First-principles data

Within r2SCAN, rhombohedral Pt$_{4}$Cd (R$\bar{3}$m, rhombohedral) is found to have a N(E) within ~0.2 eV of E$_{F}$ of 1.143 states/eV per atom.

tetragonal LiGaSnS$_{4}$ (I$\bar{4}$, tetragonal) was studied in RS-DDH, where its calculated band gap equals 3.8 eV.

Rb3I2Cl (Cmcm) was studied in HSE06, where its volume equals 47 Å³/atom.

Within r²SCAN+SOC, tetragonal Y$_{2}$LaGaN (P4/mmm, tetragonal) is found to have a N(E) within ~0.2 eV of E$_{F}$ of 0.388 states/eV per atom.

Within r2SCAN, InGaAl2P4 (Pmm2) is found to have a unit-cell edge length a of 3.939 Å, a length of lattice vector b of 7.903 Å, a c-axis lattice parameter of 5.563 Å, a theoretical density of 3.475 g/cm3 and a mean NN distance of 2.388 Å.

triclinic SiGe$_{3}$Te$_{4}$I$_{4}$ (P1, triclinic) was studied in BEEF-vdW, where its volume equals 42 Å³/atom.

Within LDA, trigonal ScAl$_{5}$N$_{6}$ (P31m, trigonal) is found to have a calculated E$_{g}$^dir of 3.810 eV.

Within HISS+SOC, tetragonal BeGaAlTe$_{4}$ (I$\bar{4}$, tetragonal) ((001)-plane biaxial strain: -0.8%) is found to have a lowest zone-center optical phonon frequency (negative if imaginary) of 74.84 cm^-1.

KCuO (I4/mmm) was studied in MACE-MPA-0 (machine-learned potential), where its ΔH$_{f}$ equals -1.1 eV/atom.

NaCl (sodium chloride) ((110)-plane biaxial strain: +2.4%) was studied in WC, where its energy difference ΔE with respect to the unstrained lattice equals 3.161 meV/atom and its mean in-plane stress (negative in compression) equals 1.088 GPa.

Within r2SCAN, stannite Cu2HgSnSe4 (I-42m) is found to have a volume of 25 Å³/atom. Experiment gives it a volume of 24.25 Å³/atom (diffraction).

monoclinic Ba$_{3}$LaO$_{4}$ (C2/m, monoclinic) was studied in r2SCAN, where its shortest La nearest-neighbour distance equals 2.502 Å and its longest La bond length in the first coordination shell equals 2.526 Å.